Computed values

| Formula | Symmetry | System | Theory | Remark | Result | experiment |
|---|---|---|---|---|---|---|
| Zn$_{2}$Sn$_{2}$BiP$_{2}$As | #5 | - | LDA | - | highest phonon frequency at q = 0 for the cell used in the calculation 318.0 cm⁻¹ | - |
| SrCaPtCu | #216 | - | PBEsol | - | minimum optical phonon frequency ω$_{min}$ at the Γ point (imaginary modes negative) 60.95 cm⁻¹ | - |
| ZrTe2 | P63mc | - | LDA | without LO-TO splitting | highest-frequency Γ mode without LO–TO splitting 226 cm⁻¹ | - |
| CsIF$_{6}$ | #166 | - | PBEsol+D3(BJ) | - | E$_{form}$ -2.0 eV atom⁻¹ | - |
| SrAgPdSi$_{2}$ | #119 | - | SevenNet-l3i5 (machine-learned potential) | - | Voigt–Reuss–Hill shear modulus 31.68 GPa; Hill-averaged Young's modulus 84.28 GPa; elastic stiffness coefficient c$_{11}$ 120.5 GPa; elastic stiffness coefficient c$_{12}$ 47.25 GPa; elastic stiffness coefficient c$_{13}$ 71.71 GPa; elastic stiffness coefficient c$_{33}$ 129.4 GPa | - |
| Nd3BaN | Pm-3m | - | HSE06 | - | calculated E$_{g}$ 0.0 eV | - |
| Rb$_{2}$K$_{2}$BeAsP | #160 | - | r2SCAN | - | V/N 35 Å3/atom | - |
| Au$_{3}$TeSe$_{3}$Br | #160 | - | r2SCAN | - | V/N 28 Å3/atom | - |
| KAlSe$_{2}$O$_{8}$ | #12 | - | PBEsol | - | elastic Debye temperature θ$_{D}$ 357.7 K | - |
| CaMnF$_{6}$ | #148 | - | PBEsol+DMFT | - | largest paramagnetic-state d-shell local moment at long times 2.944 Bohr magnetons; largest equal-time local magnetic moment of any d shell 3.093 Bohr magnetons | - |
| ScLiZnAl | #216 | - | PBEsol+SOC | - | minimum optical phonon frequency ω$_{min}$ at the Γ point (imaginary modes negative) 198.1 cm⁻¹ | - |
| FeAl | Imma | +1% biaxial strain in the (001) plane | HSE06 | doubtful: it relaxed to a cell whose proportions differ from the given one's by over 8% | V/N 13 Å3/atom | unstrained FeAl (Pm-3m): volume 12.32 Å³/atom (diffraction) |